DFT results

We ran r²SCAN+rVV10 on the (111) surface of thallium hexachlorostannate (Tl$_{2}$SnCl$_{6}$) [Fm-3m] (against: GaAs) and found that its ionisation energy by the slab's functional is 7.55 eV and its electron affinity by the slab's functional is 4.75 eV. When the (110) surface of TlAlO2 [Ima2] is calculated with DFT-r2SCAN, the ionisation energy by the slab's functional is 5.35 eV and the electron affinity by the slab's functional is 2.23 eV. We ran r²SCAN+rVV10 on the (10-14) surface of Be$_{2}$Al$_{2}$SnO$_{7}$ [R32] and found that its ionisation energy by the slab's functional is 8.58 eV and its electron affinity by the slab's functional is 5.14 eV. We ran DFT-r2SCAN on the (0001) surface of delafossite CuAlO2 [R-3m] and found that its ionisation energy by the slab's functional is 3.59 eV and its electron affinity by the slab's functional is 1.35 eV. We ran DFT-r2SCAN on the (110) surface of thorianite (thorium dioxide) and found that its ionisation energy by the slab's functional is 5.01 eV and its electron affinity by the slab's functional is 0.08 eV. When the (01-12) surface of scandium(III) sulfide (Sc$_{2}$S$_{3}$) [R-3c] is calculated with DFT-r2SCAN, the ionisation energy by the slab's functional is 6.01 eV and the electron affinity by the slab's functional is 4.11 eV. We ran r²SCAN+rVV10 on the (001) surface of tin dichloride difluoride (SnCl$_{2}$F$_{2}$) [I4/mmm] (against: InP) and found that its ionisation energy by the slab's functional is 8.46 eV and its electron affinity by the slab's functional is 5.44 eV. We ran r²SCAN+rVV10 on the (0001) surface of NaLi$_{2}$BiCl$_{6}$ [R-3] (against: GaAs) and found that its ionisation energy by the slab's functional is 7.30 eV and its electron affinity by the slab's functional is 2.89 eV. When the (100) surface of RbNaO [P4/nmm] is calculated with r²SCAN+rVV10, the ionisation energy by the slab's functional is 2.80 eV and the electron affinity by the slab's functional is -0.18 eV. We ran DFT-r2SCAN on the (11-20) surface of ZnGa$_{2}$ZrN$_{4}$ [P3m1] and found that its ionisation energy by the slab's functional is 5.12 eV and its electron affinity by the slab's functional is 2.90 eV. When the (11-20) surface of Th$_{2}$O$_{2}$NF [R3m] is calculated with DFT-r2SCAN, the ionisation energy by the slab's functional is 4.10 eV and the electron affinity by the slab's functional is 0.47 eV. When the (001) surface of Rb$_{2}$HgF$_{4}$ [I4/mmm] is calculated with r²SCAN+rVV10, the ionisation energy by the slab's functional is 5.63 eV and the electron affinity by the slab's functional is 3.28 eV. Experimentally, the (110) surface of ZnTe (F-43m) has an ionisation energy of 5.76 eV ((110) face). Experimentally, ZnTe (cubic, F-43m) has an electron affinity of 3.5 eV. We ran r²SCAN+rVV10 on the (110) surface of ZnTe [F-43m] and found that its ionisation energy by the slab's functional is 5.37 eV and its electron affinity by the slab's functional is 3.55 eV. When the (110) surface of Ba2CdTeO6 [Fm-3m] (against: water) is calculated with r²SCAN+rVV10, the ionisation energy by the slab's functional is 6.40 eV and the electron affinity by the slab's functional is 4.46 eV. We ran r²SCAN+rVV10 on the (10-11) surface of LuBiCl$_{6}$ [R-3] (against: GaAs) and found that its ionisation energy by the slab's functional is 7.27 eV and its electron affinity by the slab's functional is 3.27 eV. We ran r²SCAN+rVV10 on the (0001) surface of sodium hexachlorostannate (Na$_{2}$SnCl$_{6}$) [R-3] (against: GaAs) and found that its ionisation energy by the slab's functional is 8.35 eV and its electron affinity by the slab's functional is 4.72 eV. When the (001) surface of tetragonal bismuth oxyiodide [P4/nmm] (against: InP) is calculated with r²SCAN+rVV10, the ionisation energy by the slab's functional is 6.65 eV and the electron affinity by the slab's functional is 4.75 eV. We ran r²SCAN+rVV10 on the (01-12) surface of aluminum arsenate (AlAsO$_{4}$) [R32] and found that its ionisation energy by the slab's functional is 9.56 eV and its electron affinity by the slab's functional is 5.57 eV. We ran r²SCAN+rVV10 on the (20-1) surface of cadmium chloride (CdCl$_{2}$) [C2/m] (against: Si) and found that its ionisation energy by the slab's functional is 8.19 eV and its electron affinity by the slab's functional is 4.54 eV. We ran DFT-r2SCAN on the (0001) surface of TlGaO$_{2}$ [R32] and found that its ionisation energy by the slab's functional is 5.62 eV and its electron affinity by the slab's functional is 2.65 eV. We ran r²SCAN+rVV10 on the (001) surface of ThTeIF [P21/m] and found that its ionisation energy by the slab's functional is 5.88 eV and its electron affinity by the slab's functional is 3.85 eV. We ran r²SCAN+rVV10 on the (100) surface of Ra$_{2}$ZnP$_{2}$ [Ibam] and found that its ionisation energy by the slab's functional is 2.45 eV and its electron affinity by the slab's functional is 1.54 eV. We ran r²SCAN+rVV10 on the (11-20) surface of CaMgSn2O6 [R3] (against: InP) and found that its ionisation energy by the slab's functional is 7.63 eV and its electron affinity by the slab's functional is 4.58 eV.